Experimentally, MnV2O4 (Fd-3m) has a saturation moment per atom of 0.3 μB (spinel, 4.2 K). According to HSEsol, MnV2O4 (Fd-3m) has a magnetic moment of 0.43 Bohr magnetons per atom.
As measured, AgNbO3 (Pbcm) has a = 5.547, b = 5.604, c = 15.642 Å (polycrystal, 295 K, on the paper's own axes). According to RPBE, AgNbO₃ (Pbcm) has a lattice constant a of 5.786 Å, a b of 5.831 Å and a length of lattice vector c of 15.702 Å.
At the DFT (LDA) level, EuCdGeSe₄ (Ama2) shows a Eu spin magnetic moment m_s of 6.72 μB.
Measurements on PbCu2O2 (C2/c) find a volume of 15.08 Å³/atom (diffraction). At the HSE06+D3 level, PbCu₂O₂ (C2/c) shows an atomic volume of 14.4 Å³ per atom.
At the revPBE level, brownmillerite Sr₂Co₂O₅ (Ima2) shows a formation enthalpy of -1.67 eV per atom.
At the r²SCAN0 level, TiOBr (Pmmn) shows a Ti spin magnetic moment m_s of 0.69 μB.
Experimentally, CdTeO3 (Pnma) has a volume of 14.95 Å³/atom (293 K, diffraction). According to r²SCAN+D3, beta-CdTeO3 (Pnma) has an atomic volume of 14.8 Å³ per atom.
Measurements on SnTe (Fm-3m) find a band gap of 0.18 eV (NaCl type, at L). According to vdW-DF2, NaCl-type SnTe has a calculated VBM–CBM gap of 0.44 eV.